copper by GGA-PBEsol => v_t (polycrystal) 2.514 km s⁻¹, Debye temperature (elastic) 374.1 K [measured: transverse speed of sound 2.326 km/s (fcc, resonant ultrasound spectroscopy), Debye temperature 343 K (calorimetric, low temperature)]
CdIn2Se2Te2 (C2) by GGA-PBE => v_t (polycrystal) 1.571 km s⁻¹, Debye temperature (elastic) 161.2 K
orthorhombic Al3P2As (Imm2, No. 44) by r²SCAN => v_t (polycrystal) 4.176 km s⁻¹, Debye temperature (elastic) 498.5 K
Si (C2/m) by GGA-PBE => v_t (polycrystal) 4.952 km s⁻¹, Debye temperature (elastic) 588.9 K [measured: Si (Fd-3m): transverse speed of sound 5420 m/s (average value), Debye temperature 640 K]
trigonal ordered AlAs0.5Sb0.5 (P3m1, No. 156) by r²SCAN => v_t (polycrystal) 3.030 km s⁻¹, Debye temperature (elastic) 338.1 K
orthorhombic Mg2Zn2TeSe3 (Fmm2, No. 42) by GGA-PBE => v_t (polycrystal) 2.130 km s⁻¹, Debye temperature (elastic) 237.3 K
B2 AlRh (Pm-3m, No. 221) by DFT-LDA => v_t (polycrystal) 3.513 km s⁻¹, Debye temperature (elastic) 498.4 K
hexagonal ordered Sn0.5Ge0.5 (P63mc, No. 186) by r²SCAN => v_t (polycrystal) 2.500 km s⁻¹, Debye temperature (elastic) 269.4 K
orthorhombic Zn3SeTe2 (Imm2, No. 44) by DFT-LDA => v_t (polycrystal) 2.193 km s⁻¹, Debye temperature (elastic) 248.1 K
orthorhombic Al3SbAs2 (Imm2, No. 44) by revPBE => v_t (polycrystal) 3.113 km s⁻¹, Debye temperature (elastic) 345.6 K
CuAu-I ordered In0.5Ga0.5As (P-4m2, No. 115) by PET-OMAD-S (machine-learned potential) => v_t (polycrystal) 2.298 km s⁻¹, Debye temperature (elastic) 259.4 K
MgZnZr4O10 (Amm2) by GGA-PBE => v_t (polycrystal) 3.395 km s⁻¹, Debye temperature (elastic) 472.6 K